C14 YOs2, point defect Hf(Y), 8.33% Hf doping
functional: r2SCAN
unit-cell edge length a: 5.261 Å
lattice constant c: 8.896 Å
average nearest-neighbor distance at the 16-coordinate dopant site: 3.121 Å
relative change in mean atomic volume: -0.622 %

BaIn4 (I4/mmm)
functional: PBEsol
unit-cell edge length a: 4.937 Å
lattice constant c: 11.98 Å

tetragonal ordered Ge0.75Sn0.25 (P-4m2, #115)
functional: r2SCAN
unit-cell edge length a: 4.169 Å
lattice constant c: 5.927 Å

tetragonal As1 Na2 P1 Re2 (P4mm, #99), ε_biaxial = +3%, strain plane (001)
functional: PBE
unit-cell edge length a: 4.085 Å
lattice constant c: 7.029 Å

PdPtS2 (Pmm2), In substituting for Pd (site 2 of 3), 1 in 6
functional: PBE
unit-cell edge length a: 3.534 Å
lattice parameter b: 6.206 Å
lattice constant c: 10.80 Å
average nearest-neighbor distance at the 4-coordinate dopant site: 2.620 Å
relative change in mean atomic volume: 3.092 %

orthorhombic ordered PbS0.5Se0.5 (Pmmm, #47), +0.75% biaxial epitaxial strain on (100), i.e. {110} referred to the cubic parent cell
functional: PBEsol
unit-cell edge length a: 4.218 Å
lattice parameter b: 4.281 Å
lattice constant c: 6.049 Å

rhombohedral ordered Cd0.5Zn0.5Se (R3m, #160)
functional: PBEsol
unit-cell edge length a: 4.129 Å
lattice constant c: 20.43 Å
density: 5.543 g/cc
average nearest-neighbor distance: 2.488 Å
smallest interatomic separation: 2.433 Å

TiCoGe (P-62m)
functional: PBE
unit-cell edge length a: 6.178 Å
lattice constant c: 3.756 Å
density: 7.200 g/cc
average nearest-neighbor distance: 2.470 Å
mean bond length at the Ge site for 9-fold coordination: 2.528 Å
measured: a = 6.222, c = 3.727 Å (Fe2P type, hexagonal, X-ray diffraction)

rhombohedral Mn2 O6 Ti1 Zr1 (R3, #146)
functional: PBEsol
unit-cell edge length a: 5.237 Å
lattice constant c: 14.14 Å

Mo1 Te2, 2D sheet
functional: PBE
unit-cell edge length a: 3.553 Å
average nearest-neighbor distance: 2.735 Å
z_max − z_min of the atomic positions: 3.620 Å
mean bond length at the Te site for 3-fold coordination: 2.735 Å

FePS3 (C2/m)
functional: rev-vdW-DF2
unit-cell edge length a: 5.831 Å
lattice parameter b: 10.15 Å
lattice constant c: 6.566 Å
angle between the a and c axes of the conventional cell: 107.1 °
measured: a = 5.958, b = 10.31, c = 6.73 Å (powder X-ray diffraction, on the paper's own axes)

tetragonal As2 Ba1 Cu2 (I4/mmm, #139)
functional: PBEsol
unit-cell edge length a: 4.185 Å
lattice constant c: 11.32 Å
density: 6.939 g/cc
average nearest-neighbor distance: 2.625 Å
smallest interatomic separation: 2.443 Å
measured: a = 4.445, c = 10.073 Å (ThCr2Si2 type, single crystal, 300 K, single-crystal X-ray diffraction)